Simulation summary

## ordered In0.5Ga0.5P (space group P3m1)
DFT (PBEsol) results
remark: without LO-TO splitting
ω_max(Γ): 352 cm⁻¹
observed: In0.5Ga0.5P (alloy, F-43m): highest zone-centre phonon 372 cm⁻¹ (infrared transmission)

## HfO4Si (space group P4/nbm)
DFT (PBEsol) results
remark: without LO-TO splitting
ω_max(Γ): 896 cm⁻¹
observed: HfO4Si (I41/amd): highest zone-centre phonon 1022 cm⁻¹ (powder, Raman spectroscopy)

## Mo4Re2TaTi (space group R-3m)
DFT (PBEsol) results
remark: without LO-TO splitting
ω_max(Γ): 288 cm⁻¹

## Al3Cu2Rh (space group Cmmm)
DFT (PBEsol) results
remark: without LO-TO splitting
ω_max(Γ): 340 cm⁻¹

## Sr3Au2Mg2P4 (space group P-3m1)
PET-OMAD-S (machine-learned potential) results
remark: without LO-TO splitting
ω_max(Γ): 321 cm⁻¹

## PtRuSc2 (space group P4/mmm)
AM05 results
remark: without LO-TO splitting
ω_max(Γ): 336 cm⁻¹

## AlBi3Te6 (space group R3m)
DFT-LDA results
remark: without LO-TO splitting
ω_max(Γ): 260 cm⁻¹

## Bi2O2Se (space group I4/mmm), +3% biaxial strain in the (100) plane, other dimensions held
DFT-LDA results
remark: without LO-TO splitting
ω_max(Γ): 419 cm⁻¹

## CO6Sr2W (space group P-1)
DFT (PBEsol) results
remark: without LO-TO splitting
ω_max(Γ): 777 cm⁻¹

## ordered Mn3In0.5Ga0.5C (space group Fm-3m)
DFT (PBEsol) results
remark: without LO-TO splitting
ω_max(Γ): 707 cm⁻¹

## C2N2Se2Sn (space group P-1)
rVV10 results
remark: without LO-TO splitting
ω_max(Γ): 2064 cm⁻¹

## H (space group P6_3/mmc), at 2 GPa
DFT-LDA results
remark: without LO-TO splitting
ω_max(Γ): 4164 cm⁻¹

## Lu4PAsBi2 (space group P2/m)
r2SCAN meta-GGA results
remark: without LO-TO splitting
ω_max(Γ): 256 cm⁻¹

## BeSe2Zn (space group Pmc2_1)
r2SCAN meta-GGA results
remark: without LO-TO splitting
ω_max(Γ): 518 cm⁻¹

## Al3Co4La (space group R-3m), on the lattice of LaPt4Al3
PET-OMat-S (machine-learned potential) results
remark: without LO-TO splitting
ω_max(Γ): 368 cm⁻¹

## Al2GaN3 (space group Imm2), at 5 GPa
DFT (PBEsol) results
remark: without LO-TO splitting
ω_max(Γ): 737 cm⁻¹